Crystal & Space group & System & Theory & Volume per atom [Å^3/atom] & experiment \\
\hline
TiZn2Al & P4/mmm, tetragonal & - & r2SCAN & 15 & - \\
Ta5Nb & P4/mmm, tetragonal & - & MACE-MPA-0 (machine-learned potential) & 18 & - \\
Al2O3 & R3m & +2.4% biaxial strain in the (10-10) plane & rigid-ion Morse (force field) & 9 & unstrained Al2O3 (R-3c): volume = 8.50 Å³/atom (diffraction) \\
K2MgBrClI2 & Immm & - & LDA & 31 & - \\